Calculated properties

- Sr2AlAsO6 in Fm-3m, #225, uniaxial [111] strain of -1%: PET-OMat-S (machine-learned potential) volume per atom 11.1 Å3/atom
- TaNiSi in F-43m, +1% biaxial strain in the (001) plane: MACE-MPA-0 (machine-learned potential) energy relative to the unstrained structure 3.060 meV per atom, average in-plane normal stress (+ tensile, − compressive) 3.242 GPa
- Sn3PbS3Se in Cm: HSE06 hole effective mass (harmonic mean over directions) 0.140 m_e
- tungsten tantalum carbide (WTa3C4) in Amm2, #38: r2SCAN heat of formation -0.07 eV per atom
- V2BC in Amm2, #38, fixed Ti2BC cell: r2SCAN (remark: without LO-TO splitting) maximum zone-center phonon frequency (no LO-TO splitting) 611 cm^-1
- Ga3AlPAs3 in Pmm2, +3% biaxial strain in the (001) plane: PBEsol energy relative to the unstrained structure 13.70 meV per atom, average in-plane normal stress (+ tensile, − compressive) 3.200 GPa
- ScTiCuGa in P4mm: HSE06 bulk modulus K 107 GPa
- Cd2Si2PAs3 in C2, #5: r2SCAN volume per atom 23.2 Å3/atom
- Nd2Ir3Pt intermetallic in R-3m, #166: PBEsol+SOC magnetization M 1.04 μ_B/atom
- potassium lithium zinc selenide (KLiZnSe2) in I-4m2, #119: PBE0 calculated band gap 3.52 eV
- zirconium molybdenum silicide (ZrMoSi2) in P2_1/m, #11, fixed ZrTiSi2 cell: MS-PBEl average DOS within approximately ±0.2 eV of the Fermi level 0.673 states/eV per atom
- TeSe3O12 in P2: PBEsol volume per atom 11.2 Å3/atom
- 1T-PdSe2 in P-3m1, #164, under 4 GPa: r²SCAN+D3(BJ) average DOS within approximately ±0.2 eV of the Fermi level 0.386 states/eV per atom, average Fermi velocity 5.874 10⁵ m/s
- In4Al2PSb5 in P3m1, #156, -1.5% (0001) biaxial strain: PBEsol energy relative to the unstrained structure 4.497 meV per atom, average in-plane normal stress (+ tensile, − compressive) -1.575 GPa
- TaNb3As4 in C2: PBEsol VRH shear modulus G 98.54 GPa, Young's modulus E in the Hill approximation 250.3 GPa, ω_max(Γ) of the simulation cell 298.3 cm^-1, energy of mixing ΔE_mix (reference states: NbAs and TaAs, both in space group I41md) -1.506 meV per atom, VRH Poisson's ratio 0.270, longitudinal sound speed in the polycrystalline material 5.829 km/s
- cesium gallium selenide (CsGaSe2) in C2/c, #15: r2SCAN cell length a 7.758 Å, unit-cell edge length b 12.70 Å, c-axis lattice parameter 6.196 Å, density 4.278 g/cm³, average nearest-neighbor distance ⟨dNN⟩ 2.768 Å, cell angle beta (conventional cell) 113.5 deg [measured: a = 11.048 Å (293 K, powder X-ray diffraction, on the paper's own axes)]
- Nb6TaZn intermetallic in I4/mmm, #139: PBEsol elastic modulus C33 236.8 GPa, elastic modulus C44 26.67 GPa, VRH Poisson's ratio 0.399, longitudinal sound speed in the polycrystalline material 4.828 km/s, polycrystalline transverse sound velocity 1.977 km/s, θD from the mean sound velocity 258.1 K
- Rb2PBr5 in I4mm, #107: HISS bulk modulus K 10 GPa
- rock-salt ZrN in Fm-3m: AM05 average DOS within approximately ±0.2 eV of the Fermi level 0.319 states/eV per atom, average Fermi velocity 10.59 10⁵ m/s
- FrNa2I2Br in Cm, #8: r2SCAN volume per atom 38.8 Å3/atom
- CrIr3 intermetallic in Pm-3m, #221, uniaxial [111] strain of +3%: MACE-MPA-0 (machine-learned potential) lowest ω_opt(Γ) (< 0 if imaginary) 83.83 cm^-1
- actinium copper fluoride (AcCuF6) in C2/m, #12: HSE06 highest spin moment of any atom 1.308 Bohr magnetons
- bismuth indium oxide (BiInO3) in Cm, #8: PBEsol heat of formation -1.35 eV per atom
- hafnium platinum oxide (HfPtO4) in I4_1md, #109, fixed GePtO4 cell: PBEsol (remark: without LO-TO splitting) maximum zone-center phonon frequency (no LO-TO splitting) 953 cm^-1
- calcium vanadium oxide (Ca2V2O7) in P-1, #2, -1% (001) biaxial strain: r²SCAN+D3(BJ)-ATM calculated minimum direct band gap 3.312 eV [measured: unstrained Ca2V2O7 (P-1): band gap 2.67 eV (powder, UV-visible absorption edge)]
- sodium rhodium fluoride (NaRhF6) in R-3, #148: r²SCAN+D3(BJ)-ATM volume per atom 13.7 Å3/atom
- Cu4Zn2Sn2Se7S in P1, #1, under 1.5 GPa: HSE06 calculated band gap 0.81 eV
- Ra2ZnSeO6 in Fm-3m, #225: HSE06 effective mass of electrons 0.18 m_e
- magnesium silver indium telluride (Mg2AgInTe4) in I-42m, #121: PBEsol (remark: without LO-TO splitting) maximum zone-center phonon frequency (no LO-TO splitting) 254 cm^-1
- TaNbMoRh in P4mm: HSE06 average DOS within approximately ±0.2 eV of the Fermi level 0.586 states/eV per atom, average Fermi velocity 4.865 10⁵ m/s
- SrBe2PAs in I4mm, #107: HSE06 calculated band gap 1.26 eV
- MnAl intermetallic in P4/mmm, #123, under 5 GPa: PBEsol volume per atom 12.0 Å3/atom